{"formula": "Pb₂ZrSnO₆", "sg": "Pmm2", "case": "(001)-plane biaxial strain: +0.5%", "xc": "PET-OMAD-S (machine-learned potential)", "V/N [Å^3/atom]": 14.1}
{"formula": "FePt₂Ni", "sg": "Pmmm", "xc": "EAM (force field)", "V/N [Å^3/atom]": 12.7}
{"formula": "ordered Sn₀.₁₂₅Si₀.₈₇₅", "sg": "P4̄3m", "case": "(001)-plane biaxial strain: +0.5%", "xc": "MS2", "V/N [Å^3/atom]": 21.7}
{"formula": "BaAg5", "sg": "P6/mmm", "case": "+0.8% biaxial strain in the (0001) plane", "experiment": "unstrained BaAg5 (P6/mmm): volume 22.42 Å³/atom (diffraction)", "xc": "DFT-PBEsol", "V/N [Å^3/atom]": 21.8}
{"formula": "AuSn₈Sb", "sg": "C222", "case": "(001)-plane biaxial strain: -1.6%", "xc": "DFT (r2SCAN)", "V/N [Å^3/atom]": 27.2}
{"formula": "CdZnSeS", "sg": "I212121", "xc": "DFT-PBE", "V/N [Å^3/atom]": 24.6}
{"formula": "rubidium graphite", "sg": "P6/mmm", "case": "(0001)-plane biaxial strain: -2%", "xc": "PBE+D3", "V/N [Å^3/atom]": 13.4}
{"formula": "NaTlCl₃", "sg": "Fm3̄m", "xc": "DFT (LDA)", "V/N [Å^3/atom]": 31.3}
{"formula": "anatase titanium dioxide", "sg": "I4₁/amd", "case": "(110)-plane biaxial strain: -0.5%", "experiment": "unstrained TiO2 (I41/amd): volume 11.17 Å³/atom (diffraction)", "xc": "PET-OMAD-S (machine-learned potential)", "V/N [Å^3/atom]": 11.2}
{"formula": "LiFeNO₄", "sg": "Pnma", "xc": "DFT-PBEsol", "remark": "not the ground state", "V/N [Å^3/atom]": 9.0}
{"formula": "K3Ag3Bi2", "sg": "P-6m2", "xc": "DFT-PBEsol", "V/N [Å^3/atom]": 30.4}
{"formula": "Na3Cl2Br", "sg": "P-6m2", "case": "+3% biaxial strain in the (0001) plane", "xc": "SevenNet-0 (machine-learned potential)", "V/N [Å^3/atom]": 26.0}
{"formula": "SnPbO₂", "sg": "Cmc2₁", "xc": "rev-vdW-DF2", "V/N [Å^3/atom]": 18.2}
{"formula": "ordered In₀.₁₂₅Al₀.₈₇₅N", "sg": "P3m1", "case": "(101̄0)-plane biaxial strain: -1%", "xc": "DFT-PBEsol", "V/N [Å^3/atom]": 10.9}
{"formula": "calcium nitride bromide", "sg": "R3̄m", "case": "(0001)-plane biaxial strain: +2.25%", "xc": "DFT-PBEsol", "V/N [Å^3/atom]": 20.4}
{"formula": "Ca₂In₃As₃", "sg": "P4mm", "case": "uniaxially strained by +1% along [110]", "xc": "SevenNet-l3i5 (machine-learned potential)", "V/N [Å^3/atom]": 26.0}
{"formula": "In3PAs2", "sg": "P3m1", "case": "+3% biaxial strain in the (0001) plane", "xc": "GFN1-xTB (tight binding)", "V/N [Å^3/atom]": 28.4}
{"formula": "Li₂La₂Ti₃O₁₀", "sg": "I4/mmm", "xc": "PET-OMat-S (machine-learned potential)", "V/N [Å^3/atom]": 11.8}
{"formula": "Li₂Mn₂Si₂O₇", "sg": "Ama2", "xc": "PBE+U", "V/N [Å^3/atom]": 11.3}
{"formula": "Ga₆PSb₅", "sg": "Cm", "xc": "DFT-PBEsol", "V/N [Å^3/atom]": 27.0}
{"formula": "LaSc₂FeO₆", "sg": "R32", "xc": "DFT-PBE", "V/N [Å^3/atom]": 12.8}
{"formula": "CoNiCu", "sg": "P3m1", "xc": "EAM (force field)", "V/N [Å^3/atom]": 11.3}
{"formula": "marcasite-type iron diselenide", "sg": "Pnnm", "case": "uniaxially strained by +2.4% along [010]", "experiment": "unstrained FeSe2 (Pnnm): volume 16.52 Å³/atom (198 K, diffraction)", "xc": "DFT-PBE", "remark": "doubtful", "V/N [Å^3/atom]": 16.9}
{"formula": "ordered Al₂.₅In₀.₅GaNAs₃", "sg": "Pm", "xc": "DFT-PBEsol", "V/N [Å^3/atom]": 19.6}